B2NP(11-20) surface in R3m, No. 160, 8.7 Å film by HSEsol -> theoretical band gap 1.12 eV
VNbO4 in P21/c by DFT (PBEsol) -> lattice constant a 5.527 Å, lattice constant b 4.702 Å, lattice constant c 5.538 Å, density 5.330 g/cm³, mean distance to the nearest neighbour 1.974 Å, β of the conventional cell 115.9 °
Ag4SrAsSb in R3m, No. 160, substitutional Ge on the As site, 1 in 4 by MS2 (remark: doubtful: it includes the strain energy of another functional's geometry) -> substitution energy 0.48 eV
ZnGaAlO4 in Imma, No. 74 by r²SCAN+D4 -> volume 9.8 Å³ per atom
Mg4ZnCdO6 in Cm by HSE03 -> theoretical band gap 3.59 eV
MnCs2Te2 in C2/c, No. 15, neutral interstitial H atom, 30-atom cell, from the pure elements by r2SCAN meta-GGA -> formation energy 1.06 eV
ordered Zr0.5Ti0.5Si in P21/m, No. 11, substitutional Al on the Si site (next to 2 Si, 3 Ti and 4 Zr), 12.5% Al by r2SCAN meta-GGA -> lattice constant a 5.214 Å, lattice constant b 3.719 Å, lattice constant c 6.829 Å, mean distance from the doped site to its 9 nearest neighbours 2.700 Å, change in volume per atom 1.586 %
MgZn2Te3 in P3m1 by HSE06@PBE -> theoretical smallest direct gap 2.237 eV
Al4Sb3As in P-43m by DFT-LDA -> theoretical widest gap near the Fermi level 0.716 eV, theoretical gap between filled and empty levels 0.716 eV
Al5Ni2 in P63/mmc, No. 194, neutral Al antisite on the Ni site (12-fold site), 28-atom cell by r2SCAN meta-GGA -> mean outward shift of the defect site's first shell of neighbours 0.046 Å, largest shift of a host atom 0.243 Å
ZnSb2O4 in P42/mbc, neutral Li interstitial, 28-atom cell, from the pure elements by DFT-LDA (remark: doubtful: it includes the strain energy of another functional's geometry) -> formation energy -0.72 eV
ordered Si2.5Ge1.5C(010) surface in Cm, No. 8, 5.3 Å film by DFT (PBEsol) (remark: doubtful: the cell's symmetry or starting geometry may have kept it from a lower structure) -> work function 5.01 eV
InLiCs2Cl4 in P4mm, No. 99, substitutional Se on the Cl site (next to 1 Li), 1 in 16 by DFT (PBEsol) -> theoretical widest gap near the Fermi level 2.521 eV, theoretical gap between filled and empty levels 0.000 eV
GaIn2Sb3 in Imm2, No. 44 by DFT (PBEsol) -> volume 32.5 Å³ per atom
rock-salt TiN in Fm-3m, (001) surface, 6.4 Å film by DFT (PBEsol) (remark: doubtful: it includes the strain energy of another functional's geometry) -> surface energy 1.53 J/m²
CuNi2Co2 in Immm, No. 71 by MACE-MPA-0 (machine-learned potential) -> volume 11.1 Å³ per atom
chalcopyrite copper gallium diselenide, substitutional Ge on the Ga site, 1 in 8 by DFT (PBEsol) -> substitution energy 1.43 eV
Re2N in P63/mmc, No. 194, substitutional F on the N site, 1 in 8 by DFT (PBEsol) -> density of states within about 0.4 eV of the Fermi level 0.389 states/eV per atom
BiSi2TaO8 in I-4m2 by MACE-MPA-0 (machine-learned potential) -> bulk modulus 192 GPa
ordered Sc0.6In0.4N(010) surface in Immm, No. 71, 9.1 Å film by DFT (PBEsol) -> theoretical band gap 0.95 eV
SnGe3Si3 in Imm2, No. 44, neutral Sn vacancy (next to 2 Ge and 2 Si), 28-atom cell by WC -> theoretical gap between filled and empty levels 0.000 eV
Pd2LaAs2(100) surface in I4/mmm, No. 139, 12.7 Å film by SevenNet-0 (machine-learned potential) -> surface energy 0.61 J/m²
beta-Ga2O3 in C2/m, (100) surface, 17.9 Å film by revPBE+D3(BJ) (remark: doubtful: it includes the strain energy of another functional's geometry) -> surface energy 0.81 J/m²
CoNiGeSi in Pmm2 by PET-OMat-S (machine-learned potential) (remark: doubtful: it relaxed to a cell whose proportions differ from the given one's by over 8%; without LO-TO splitting) -> highest zone-center phonon 355 cm⁻¹
ordered Hf0.6Zr0.4S1.8Se0.2 in Cm, No. 8 by DFT-LDA -> hole mass (harmonic mean over directions) 0.694 m_e
ordered Na0.25Li0.75F in Pm-3m, No. 221 by HSE06@PBE -> theoretical band gap 9.79 eV
NiZrSi2(100) surface in Pmn21, No. 31, 9.6 Å film by DFT (PBE) -> work function 4.04 eV
Al4CuRu in R-3m, No. 166 by DFT (PBEsol) -> density of states within about 0.4 eV of the Fermi level 0.391 states/eV per atom
scheelite-type NaO4I(001) surface, 8.8 Å film by PBE0@PBE -> ionization energy 9.97 eV
NiMnF4 in Cmmm, No. 65, neutral Mn antisite on the Ni site, 24-atom cell by HSE06 hybrid DFT (remark: doubtful) -> theoretical widest gap near the Fermi level 4.281 eV
beta-NbNO(010) surface, 5.0 Å film by HSE06@PBE -> theoretical smallest direct gap 2.027 eV; vs expt.: NbNO (P21/c): optical gap 2.1 eV (at an unstated temperature, on a film)
cubic Laves phase Co2Ti by TPSS -> density of states within about 0.4 eV of the Fermi level 1.369 states/eV per atom